First-principles data

When tetragonal LuRuZn₂ (space group I4/mmm) is calculated with PET-OMAD-S (machine-learned potential), the average volume per atom is 15.7 Å³ per atom. When monoclinic Sr₂SnPbSi (space group Pm) (+1.2% biaxial strain in the (010) plane) is calculated with PBEsol, the average volume per atom is 30.6 Å³ per atom. As measured, unstrained NbSiAs (P4/nmm) has a volume of 16.04 Å³/atom (diffraction). When tetragonal NbSiAs (space group P4/nmm) (-3% biaxial strain in the (110) plane) is calculated with MACE-MPA-0 (machine-learned potential), the average volume per atom is 15.8 Å³ per atom. We ran r2SCAN on LaSO3Cl (space group P21/m) and found that its average volume per atom is 22.7 Å³ per atom. When Mg4P6N12S (I-43m) is measured, the volume is 12.37 Å³/atom (diffraction). When Mg4P6N12S (space group I-43m) is calculated with LDA, the average volume per atom is 12.3 Å³ per atom. When monoclinic ScTeSe (space group Cm) is calculated with PET-MAD-S 1.6 (machine-learned potential), the average volume per atom is 24.4 Å³ per atom. When trigonal Cu₃AuSn₂ (space group P3̄m1) is calculated with r2SCAN, the average volume per atom is 16.5 Å³ per atom. When monoclinic Pb₂Sn₃HgSe₆ (space group Cm) is calculated with SevenNet-l3i5 (machine-learned potential), the average volume per atom is 28.2 Å³ per atom. We ran r²SCAN+rVV10 on rhombohedral Y₂CBr₂ (space group R3̄m) and found that its average volume per atom is 23.6 Å³ per atom. We ran r²SCAN+rVV10 on Ga3B4P7 (space group I-4m2) (at 6 GPa) and found that its average volume per atom is 14.3 Å³ per atom. We ran LDA on orthorhombic GaIn₄P₂As₃ (space group Imm2) (+3% biaxial strain in the (001) plane) and found that its average volume per atom is 26.0 Å³ per atom. When monoclinic HgIn₂PbCl₄ (space group C2/m) is calculated with r2SCAN, the average volume per atom is 30.1 Å³ per atom. When Au5Cu (space group P-3m1) is calculated with optB88-vdW, the average volume per atom is 17.1 Å³ per atom. We ran PBEsol on orthorhombic Ba₂SrZnS₄ (space group Cmmm) and found that its average volume per atom is 27.8 Å³ per atom. When unstrained In2O3 (R-3c) is measured, the volume is 12.61 Å³/atom (diffraction). When monoclinic In₂O₃ (space group C2/m) (-3% uniaxial strain along [100]) is calculated with PBE0, the average volume per atom is 12.1 Å³ per atom. Experiment gives unstrained Bi2O2Se (I4/mmm) a volume of 18.49 Å³/atom (diffraction). When tetragonal Bi₂O₂Se (space group I4/mmm) (+1% biaxial strain in the (100) plane) is calculated with HSE06, the average volume per atom is 18.6 Å³ per atom.